triclinic magnesium pyroborate / r²SCAN / volume: 9.4 Å³ per atom; vs experimental value: volume 9.52 Å³/atom (296 K, diffraction)
BiZnO3 (R3, no. 146) / r²SCAN / volume: 12.7 Å³ per atom
CuGa2O4 (copper(II) gallate) (I4_1/amd, no. 141) / r2SCAN+rVV10 / volume: 10.1 Å³ per atom
ZrSi2-type hafnium disilicide / PBEsol / volume: 15.9 Å³ per atom; vs experimental value: volume 16.23 Å³/atom (diffraction)
4M-yttrium fluoroselenide / r2SCAN+rVV10 / volume: 21.2 Å³ per atom; vs experimental value: volume 21.41 Å³/atom (diffraction)
K3BiO4 (P-1, no. 2) / r²SCAN / volume: 18.9 Å³ per atom; vs experimental value: volume 18.71 Å³/atom (diffraction)
Ba8Sb4H2O (I4/mmm, no. 139) / r2SCAN+rVV10 / volume: 33.8 Å³ per atom
Y3ZrN4 (C2/m, no. 12) / r²SCAN / volume: 13.8 Å³ per atom
Fe5Al2Si (I4/mmm, no. 139) / r²SCAN / volume: 11.8 Å³ per atom
Nb16V15O76(AsO4) (Cm) / r²SCAN / volume: 16.4 Å³ per atom
ZnNiSi2O6 (Pbca, no. 61) / r2SCAN+U / volume: 10.7 Å³ per atom
Ba9Ca17ScO27 (P3m1) / r2SCAN0 / volume: 15.6 Å³ per atom